Computed values

WMo$_2$S$_2$Se$_4$ (space group Cm, monoclinic), +2.4% uniaxial strain along [010]
functional: r2SCAN+D3(BJ)
lattice parameter a: 15.89 Å
unit-cell edge length b: 3.339 Å
c lattice constant: 7.361 Å
calculated density: 7.005 g/cc
mean NN distance: 2.466 Å
d$_{min}$(Se–first shell): 2.512 Å

AlInSi$_2$S$_6$ (space group Cm, monoclinic), +1.2% uniaxial strain along [100]
functional: r2SCAN+D3(BJ)
strain energy per atom: 0.395 meV per atom
tension-positive uniaxial stress: 0.488 GPa

V$_6$AlGe (space group Amm2, orthorhombic)
functional: r2SCAN+rVV10
DOS near E$_F$ (about ±0.2 eV): 0.697 states/eV per atom

beta-InSe (space group P63/mmc)
functional: DD-r2SCANH
calculated band gap E$_g$: 1.65 eV
measured: band gap = 1.34 eV (12 K, photoluminescence)

Ag$_4$Zn$_2$Si$_2$Se$_3$S$_5$ (space group P1, triclinic)
functional: r²SCAN
formation enthalpy: -0.57 eV/atom

AlInO2 (space group I4mm)
functional: r²SCAN
lattice parameter a: 3.633 Å
c lattice constant: 9.090 Å
calculated density: 4.811 g/cc
mean NN distance: 1.980 Å
d$_{min}$(Al–first shell): 1.898 Å
longest Al bond length in the first coordination shell: 1.898 Å

ZrIr2 (space group Cmmm)
functional: OFR2
remark: doubtful: it includes the strain energy of another functional's geometry
formation enthalpy: -0.83 eV/atom

Cd$_2$SnGeN$_4$ (space group I$\bar{4}$, tetragonal)
functional: PET-MAD-S 1.6 (machine-learned potential)
remark: without LO-TO splitting
maximum zone-center phonon frequency (no LO-TO splitting): 720 1/cm